Calculated properties

DFT (LDA) gives a monoclinic gallium sesquisulfide(010) slab (t_film = 12.8 Å) (remark: doubtful: it includes the strain energy of another functional's geometry) an E_surf of 0.6 J/m^2.
DFT-r2SCAN predicts that a substitutional nickel impurity at the aluminum site (NiAl) (next to 10 Al and 3 Co) in Co2Al5 in P63/mmc, #194 (on 1 of 20 sublattice sites) has a mean density of states in a window of roughly ±0.4 eV centred on EF of 0.413 states/eV per atom.
DFT (LDA) gives an atomically thin sheet of antimony(III) sulfide in R-3m, #166 (1-layer) an electron affinity χ of 5.2 eV.
DFT-HSE06 predicts that an atomically thin sheet of CdMnCl4 in C2/m, #12 (2L) has a computed E_gap of 4.5 eV.
DFT-PBEsol gives a neutral aluminum vacancy defect (VAl) (site 1 of 4) in Ta3Al5 in Pmmm, #47 (Ta-rich limit, 32-atom supercell) a defect formation energy of 2.1 eV.
DFT-r2SCAN predicts that the (100) surface of MgPbO2 in P4/nmm (9.6 Å film) has an electron affinity χ of 3.3 eV.
mBJ gives In substituting for Sr in cubic SrF2 in Fm-3m (1 in 8) a cell spin magnetic moment of 1 μB and a highest spin moment of any atom of 0.734 μB.
revPBE gives the (11-20) surface of layered LiMoO2 in R-3m (8.3 Å film) (remark: doubtful: it includes the strain energy of another functional's geometry) an E_surf of 1.4 J/m^2.
HSE06@PBE predicts that an alpha-lead difluoride(010) slab in Pnma, #62 (t_film = 7.7 Å) has an electron affinity χ of 1.9 eV.
LAK gives a substitutional yttrium impurity at the europium site (YEu) in cubic europium difluoride (with 25% yttrium) a mean density of states in a window of roughly ±0.4 eV centred on EF of 0.122 states/eV per atom, a spin polarisation of the electronic states near the Fermi level of 56.47 %, a cell spin magnetic moment of 21.96 μB and a highest spin moment of any atom of 6.563 μB.
DFT-PBEsol predicts that a substitutional tin impurity at the gallium site (SnGa) in GaAlN2 in Pmn21, #31 (on 1 of 8 sublattice sites) has an a-axis lattice constant of 3.169 Å, a b lattice parameter of 5.498 Å, a c-axis length of 5.154 Å, a mean distance between the dopant and its 4 nearest neighbours of 2.122 Å and a volumetric strain based on volume per atom of 2.882 %.
DFT-PBEsol gives a neutral germanium vacancy defect (VGe) (site 4 of 5) in SnGe5N8 in Pm, #6 (28-atom cell, chemical potentials of the pure elements) a defect formation energy of 9.3 eV.
DFT-r2SCAN predicts that a Ti2ZrCN2(11-20) slab in P3m1, #156 (t_film = 6.2 Å) (remark: doubtful: it includes the strain energy of another functional's geometry) has an E_surf of 3.0 J/m^2.
DFT-PBEsol predicts that a substitutional tin impurity at the arsenic site (SnAs) in gallium(III) arsenide (on 1 of 16 sublattice sites) has a computed energy of the lowest unoccupied state relative to the highest occupied state of 0.000 eV and a computed maximum bandgap in the neighbourhood of the Fermi energy of 0.229 eV. In experiments on undoped GaAs (F-43m), the band gap is 1.43 eV (bulk).
DFT-PBEsol predicts that a ferrous selenide(11-20) slab in P63/mmc, #194 (t_film = 7.4 Å) has a spin polarisation of the electronic states near the Fermi level of -41.25 % and a highest spin moment of any atom of 1.018 μB.
DFT-PBE predicts that molybdenum phosphide in P63/mmc, #194 has a mean density of states in a window of roughly ±0.2 eV centred on EF of 0.417 states/eV per atom and a ⟨vF⟩ of 6.116 10⁵ m/s.
DFT-PBE predicts that a CoCu(100) slab in C2/m, #12 (t_film = 16.4 Å) has an E_surf of 1.7 J/m^2.
DFT-PBEsol predicts that the (100) surface of WMoGe2Si2 in C2/m (8.0 Å film) has a mean density of states in a window of roughly ±0.2 eV centred on EF of 0.649 states/eV per atom.
DFT-HSE06 gives a CsHClF(010) slab in Ima2, #46 (t_film = 6.9 Å) a computed minimum direct band gap of 6.423 eV.
DFT-PBEsol gives LiMgFe4O8 in F-43m, #216 (remark: not the ground state; doubtful: the run may have ended in a false, metastable or unconverged electronic or spin state) a mean density of states in a window of roughly ±0.4 eV centred on EF of 0.968 states/eV per atom, a spin polarisation of the electronic states near the Fermi level of -0.29 % and a highest spin moment of any atom of 3.060 μB.
r2SCAN+D3(BJ)-ATM predicts that a substitutional nitrogen impurity at the oxygen site (NO) (next to 2 Ta) in TaNbO5 in Pm, #6 (on 1 of 20 sublattice sites) (remark: doubtful: it includes the strain energy of another functional's geometry) has a ΔE_sub of 5.3 eV.
SevenNet-l3i5 (machine-learned potential) predicts that Ba3Sr2CdO6 in Pmmm, #47 (remark: doubtful: the cell and its end members may not have kept one structure) has an energy relative to the composition-weighted average of Sr5CdO6 and Ba5CdO6 in their Pmmm forms of 63.47 meV per atom.
MACE-MPA-0 (machine-learned potential) predicts that NaLiTaNbO6 in R3 has a bulk modulus B0 of 91 GPa.
DFT-PBEsol predicts that NiFe in P-6m2, #187 has an a-axis lattice constant of 2.471 Å, a c-axis length of 4.058 Å, a calculated density of 8.863 g/cm^3, an average nearest-neighbor distance ⟨dNN⟩ of 2.471 Å and a closest atom–atom distance of 2.471 Å. As measured, NiFe (tetrataenite, P4/mmm) has a density of 8.275 g/cm³ (calculated from cell).
DFT-PBE predicts that an Y2ScInN4(010) slab in C2/m, #12 (t_film = 5.0 Å) has a valence band maximum below the vacuum level of 3.0 eV.
DFT-r2SCAN predicts that a neutral germanium vacancy defect (VGe) (site 1 of 2) in HfZrGe2O8 in I-4, #82 (24-atom cell, chemical potentials of the pure elements) has a defect formation energy of 11.2 eV.
GLLB-SC predicts that monoclinic AlGaO3 in C2/m, #12 has a computed minimum direct band gap of 6.235 eV. Measurements on AlGaO3 (alloy, R-3c) find a band gap of 6.45 eV (film, XPS energy-loss onset).
r2SCAN+rVV10 predicts that a CoRu(001) slab in Cmcm, #63 (t_film = 11.7 Å) has a mean density of states in a window of roughly ±0.2 eV centred on EF of 1.255 states/eV per atom, a spin polarisation of the electronic states near the Fermi level of -7.10 % and a highest spin moment of any atom of 1.856 μB.
TPSS predicts that a (11-20)-oriented slab of K2PtC2 (≈10-Å-thick layer with the outermost K substituted by Na, indices in the ordered crystal's lattice basis) has a valence band maximum below the vacuum level of 3.1 eV.
DFT (LDA) predicts that BaSrZrRuO6 in Pmmm (remark: doubtful: it includes the strain energy of another functional's geometry) has a heat of formation of -2.9 eV/atom.
PET-OMat-S+D3(BJ) (machine-learned potential) predicts that Mg2Hg2SeS3 in Fmm2, #42 has a bulk modulus B0 of 55 GPa.
DFT-PBEsol predicts that an AgZr2(001) slab in I4/mmm, #139 (t_film = 6.1 Å) has an E_surf of 2.4 J/m^2.